| formula | space group | case | measured | theory | remark | result |
|---|---|---|---|---|---|---|
| In$_3$AuPd$_4$ | P4/mmm, tetragonal | neutral Au-on-In antisite defect (site 2 of 3), 32-atom cell | - | PBEsol | - | density of states within about 0.4 eV of the Fermi level 0.366 states/eV per atom |
| B-tantala | - | Ag-on-Ta substitution, 1 in 8 | - | r2SCAN+D3(BJ)-ATM | - | substitution energy 13.79 eV |
| TiWPt2Al4 | Pmm2 | neutral Pt-on-Al antisite (site 4 of 4), 32-atom cell, from the pure elements | - | PBEsol | - | formation energy 0.49 eV |
| (001) Au$_2$VNb$_2$ surface | I4/mmm, tetragonal | 7.6 Å film | - | r2SCAN+SOC | doubtful | density of states within about 0.2 eV of the Fermi level 0.994 states/eV per atom |
| CrIrPt2 | P4/mmm | - | - | PBEsol | - | lattice constant a 3.815 Å; lattice constant c 3.862 Å |
| (010) Bi$_2$PdRuHf$_2$ surface | I-42d, tetragonal | 6.8 Å film | - | PBEsol | - | mean distance to the nearest neighbour 2.665 Å; distance between the film's outermost nuclei 5.076 Å; shortest distance between two atoms 2.526 Å |
| Hf2CN4 | P-3m1 | (11-20) surface, 5.3 Å film | - | SevenNet-0 (machine-learned potential) | - | surface energy 1.23 J/m2 |
| GaCr$_3$Mn$_2$S$_8$ | R-3m, rhombohedral | - | - | PBEsol | - | largest spin moment on one atom 3.876 μB |
| AlIn$_5$As$_3$Sb$_3$ | Amm2, orthorhombic | - | - | SevenNet-l3i5 (machine-learned potential) | - | formation energy -0.01 eV/atom |
| CsBr2 | I4/mmm | (110) surface, 3.4 Å film | - | WC | - | ionization potential 5.27 eV |
| (110) BiSc$_3$Te$_2$ surface | I4/mmm, tetragonal | 5.8 Å film | - | r²SCAN | - | density of states within about 0.2 eV of the Fermi level 0.749 states/eV per atom |
| (110) AuZr$_8$ surface | I4/mmm, tetragonal | 13.5 Å film | - | PBEsol | - | density of states within about 0.2 eV of the Fermi level 1.559 states/eV per atom |
| (110) BiGaPt$_2$Zr$_2$ surface | I-42d, tetragonal | 6.7 Å film | - | HSE06 | doubtful: it includes the strain energy of another functional's geometry | surface energy 1.71 J/m2 |
| PdAuAg6 | P-6m2 | - | - | HISS | - | density of states within about 0.4 eV of the Fermi level 0.205 states/eV per atom |
| (100) ordered Cd$_{0.8}$Zn$_{0.2}$Te surface | I-4, tetragonal | 20.2 Å film | - | HSE06 | - | electron affinity 4.12 eV |
| Ni$_2$ZrMg | - | (010)-oriented film, about 10 Å thick (on the ordered crystal's own axes), with Zn for the outermost Mg | - | HSE06 | - | work function 3.77 eV |
| SnPt$_4$ | Imma, orthorhombic | - | - | r²SCAN | - | formation energy -0.23 eV/atom |
| TiTa2Nb3Ge3 | R3 | - | - | MS1 | - | formation energy -0.04 eV/atom |
| Ni$_4$Co$_3$Fe$_3$ | P3m1, trigonal | Ru-on-Fe substitution (site 3 of 3), 11.1% Ru | - | r²SCAN | - | density of states within about 0.4 eV of the Fermi level 0.834 states/eV per atom; spin polarisation near the Fermi level -59.39 %; net spin moment of the cell 47.98 μB; largest spin moment on one atom 2.900 μB |
| MoKPO$_5$Cl | P4/nmm, tetragonal | - | MoKPO5Cl (C2/m): ordered moment 0.54 μB (for Mo, 1.5 K, neutron powder diffraction) | HISS | doubtful: the result may have an error that comes from the set-up or the analysis | largest spin moment on one atom 0.504 μB |
| (110) ZnMg$_2$N$_2$ surface | I4/mmm, tetragonal | 6.6 Å film | - | LDA | - | electron affinity 3.64 eV |
| Ge$_6$SnSe$_8$ | R-3, rhombohedral | freestanding sheet, 2 layers | - | r2SCAN+rVV10 | - | electron affinity 4.79 eV |
| ordered Ba$_{1.5}$Ca$_{0.5}$AuO$_2$Cl | Pm, monoclinic | - | - | PBEsol | - | shear modulus (Hill average) 14.90 GPa; Young's modulus (Hill average) 40.49 GPa; highest zone-centre vibration of the computed cell 595.5 cm⁻¹; energy of mixing from Ba2AuO2Cl and Ca2AuO2Cl in the R-3m structure 25.39 meV/atom; Poisson's ratio (Hill average) 0.359; longitudinal speed of sound in a polycrystal 3.417 km/s |
| Al$_3$Ni$_4$Hf | R-3m, rhombohedral | Zn-on-Al substitution (8-fold site), 1 in 12 | - | MACE-MPA-0 (machine-learned potential) | - | substitution energy 0.83 eV |